| formula | space group | measured | functional | E_form [eV per atom] |
|---|---|---|---|---|
| α-Nb2C | Pnma | Nb2C (phase not stated): formation enthalpy -45.4 kcal/mol (298 K) | PET-OMat (a learned potential that was trained on PBE), at its own relaxed structure and not DFT's | -0.47 |
| CaWO4 | I41/a | formation enthalpy -1624.2 kJ/mol (scheelite, 298 K) | BEEF-vdW, with its ensemble's spread | -2.71 |
| AgBiP2Se6 | R-3 | - | optB86b-vdW | -0.16 |
| Zn2Mo3O8 | P6_3mc | - | BEEF-vdW | -1.78 |
| chalcopyrite CuGaSe2 | I-42d | formation enthalpy -316.6 kJ/mol, or -0.8203 eV/atom | r²SCAN-L | -0.53 |
| NaInO2 | R-3m | - | PBE+D3 | -1.72 |
| Ba2SmInTe5 | Cmc2_1 | - | PBE+D3 | -1.32 |
| beta-PdH | - | - | PBEsol | -0.16 |
| CeB6 | Pm-3m | formation enthalpy -351.6 kJ/mol (298 K) | PBE+D3 | -0.52 |
| B20 CoSi | P213 | formation enthalpy -100 kJ/mol, or -0.52 eV/atom (298 K) | LAK | -0.20 |
| Cs2W3O9(TeO3) | P6_3 | - | revPBE | -1.90 |
| delta-Ni2Si | - | formation enthalpy -141 kJ/mol (thermochemical value of Oelsen and Samson-Himmelstjerna) | MS2 | -0.44 |
| Fe2MnGa | Fm-3m | - | PBE+D3 | -0.13 |
| scheelite-type CaMoO4 | I41/a | formation enthalpy -1546 kJ/mol (298 K, Kubaschewski's thermochemical tables) | BEEF-vdW | -2.60 |
| Ca12Al14O33 | I-4 | Ca12Al14O33 (I-43d): formation enthalpy -19430 kJ/mol (298 K) | PBE | -3.02 |
| rock-salt NaBr | - | formation enthalpy -1.873 eV/atom (B1, 298 K) | rev-vdW-DF2 | -1.62 |